First-principles data

AlIn2As3 (space group P3m1)
functional: PBE
volume: 27.5 Å³/atom

Ta3SeS3 (space group Cm)
functional: PBE
volume: 18.3 Å³/atom

Ga3InSb3As (space group Amm2)
functional: r2SCAN+rVV10
volume: 28.5 Å³/atom

SnSb2Te4 (space group R-3m)
functional: rev-vdW-DF2
volume: 32.6 Å³/atom
measured: volume 31.94 Å³/atom (diffraction)